Experiment gives SbSI (Pnma) a smallest direct gap of 1.88 eV (paraelectric, along c, 298 K, E parallel to c, absorption edge). We ran r²SCAN+rVV10, corrected for spin-orbit coupling on paraelectric SbSI and found that its calculated smallest valence-to-conduction band separation at the same k-point is 1.78 eV.
As measured, RuS2 (Pa-3) has a smallest direct gap of 1.85 eV. When pyrite-type RuS2 (Pa-3, No. 205) (structure relaxed at the r²SCAN level) is calculated with HSE06 hybrid DFT, the calculated smallest valence-to-conduction band separation at the same k-point is 2.12 eV.
In the lab, RbCl (Fm-3m) shows a band gap of 8.2 eV (rocksalt, 80 K, direct, Γ15(3/2)-Γ1 interband threshold, optical absorption). We ran LC-ωPBE on rock-salt RbCl (based on the r²SCAN-rVV10 crystal structure) and found that its calculated smallest valence-to-conduction band separation at the same k-point is 11.72 eV.
In experiments on InAs (F-43m), the band gap is 0.36 eV (zinc blende). We ran LAK on zinc-blende InAs (F-43m) (on the r2SCAN+rVV10 structure) and found that its calculated smallest valence-to-conduction band separation at the same k-point is 0.59 eV.
In experiments on TlBr (Pm-3m), the smallest direct gap is 3.02 eV (CsCl structure, 4.2 K, X6+ to X6-). We ran r²SCAN+rVV10, corrected for spin-orbit coupling on CsCl-type TlBr (Pm-3m, No. 221) and found that its calculated smallest valence-to-conduction band separation at the same k-point is 1.96 eV.
When Cd2SnO4 (Pbam) (on the r2SCAN structure) is calculated with LC-ωPBE, the calculated smallest valence-to-conduction band separation at the same k-point is 7.36 eV.
Measurements on SnS2 (P-3m1) find a smallest direct gap of 2.88 eV (optical measurement). When 2H-SnS2 (P-3m1) (on the r2SCAN+rVV10 structure) is calculated with DD-r²SCANH with spin-orbit coupling, the calculated smallest valence-to-conduction band separation at the same k-point is 3.06 eV.
Experiment gives LiGaSe2 (Pna21) a band gap of 3.3 eV (powder, diffuse reflectance). When β-NaFeO2-type LiGaSe2 (structure relaxed at the r²SCAN level) is calculated with HSE06 with spin-orbit coupling, the calculated smallest valence-to-conduction band separation at the same k-point is 3.09 eV.
We ran DFT (PBEsol) on inverse spinel MgIn2S4 (Imma, No. 74) and found that its calculated smallest valence-to-conduction band separation at the same k-point is 0.99 eV.
As measured, KGaSnSe4 (γ, cubic, Pa-3) has a band gap of 2.1 eV. When KGaSnSe4 (I222, No. 23) (based on the r²SCAN-rVV10 crystal structure) is calculated with HSE06 with spin-orbit coupling, the calculated smallest valence-to-conduction band separation at the same k-point is 2.63 eV.
When Pb2NbO2(SeO3)2Cl (P2_1, No. 4) (structure relaxed at the r²SCAN level) is calculated with G0W0 from r²SCAN, the calculated smallest valence-to-conduction band separation at the same k-point is 4.46 eV.
Measurements on CuGaTe2 (I-42d) find a band gap of 1.23 eV (chalcopyrite). We ran vdW-DF-cx on chalcopyrite CuGaTe2 and found that its calculated smallest valence-to-conduction band separation at the same k-point is 0.29 eV.
In the lab, ZnFe2O4 (Fd-3m) shows a smallest direct gap of 2.33 eV (spinel, ceramic, optical, partially inverted spinel, diffuse reflectance). When spinel ZnFe2O4 (structure optimized with r2SCAN+U) is calculated with B3LYP, the calculated smallest valence-to-conduction band separation at the same k-point is 2.77 eV.
Experiment gives BiCu3S3 (P212121) a smallest direct gap of 1.18 eV (film, 80 K, optical absorption onset). We ran r2SCAN meta-GGA on BiCu3S3 (P212121) and found that its calculated smallest valence-to-conduction band separation at the same k-point is 1.14 eV.
We ran HLE17 on vaesite (NiS2) (structure relaxed at the r²SCAN level) and found that its calculated smallest valence-to-conduction band separation at the same k-point is 0.77 eV.
When Li3NiCoMnO6 (C2, No. 5) is calculated with r²SCANh, the calculated smallest valence-to-conduction band separation at the same k-point is 3.04 eV.